First-principles data

Compound, Symmetry, Case, measured, Functional, Remark, Result
MnRe2O8, #164, under biaxial strain of +0.5% in the (0001) plane, "unstrained MnRe2O8 (P-3m1): a = 5.866 Å (single crystal, 295 K, single-crystal X-ray diffraction); unstrained MnRe2O8 (phase not stated): density 5.12 g/cm³", r²SCAN+rVV10, not the ground state, cell parameter a 5.853 Å; c-axis length 5.819 Å; ρ 5.342 g/cc; average nearest-neighbor distance 1.759 Å; minimum first-shell coordination distance d_min of Mn 2.101 Å; maximum first-shell Mn–neighbour separation r_max 2.101 Å
CsNaZn2P2, #99, -, -, MACE-MPA-0 (machine-learned potential), -, lowest optical phonon frequency at Γ (imaginary shown as negative) 60.52 cm⁻¹
YIrAl6, #123, -, -, vdW-DF2, -, mean density of states in a window of roughly ±0.2 eV centred on EF 0.350 states/eV per atom
Ta2CrAg, P4/mmm, -, -, RPA@r²SCAN, -, E_form 0.26 eV per atom
PdCu4, #84, under biaxial strain of +2.4% in the (001) plane, -, PBEsol, -, mean density of states in a window of roughly ±0.4 eV centred on EF 0.310 states/eV per atom; E_strain 4.803 meV per atom; average in-plane stress (σxx + σyy)/2 (tensile > 0) 2.411 GPa
In6PSb5, #47, -, -, SCAN+rVV10, -, theoretical E_gap 0.00 eV
C20H20S2, #2, at 2 gigapascals, -, SCC-DFTB+LJ (tight binding), -, theoretical smallest direct gap 2.670 eV
TlI-type SnS, -, uniaxial [010] strain of +0.8%, -, HSE06+BSE, -, median optical excitation energy 2.774 eV
Ba2SrTi3O9, #8, under +3% shear between [001] and [100], -, r2SCAN, doubtful, mh* (harmonic average over directions) 1.400 m0
Ru2Cu3, #166, -, -, PET-OMat-S (machine-learned potential), -, volume 12.9 Å³/atom
CdHgO2, #129, -, -, LDA, -, mean density of states in a window of roughly ±0.2 eV centred on EF 0.131 states/eV per atom
FeSn2TaO8, #71, -, -, r²SCAN+rVV10, not the ground state; doubtful, electron effective mass m* 4.29 m0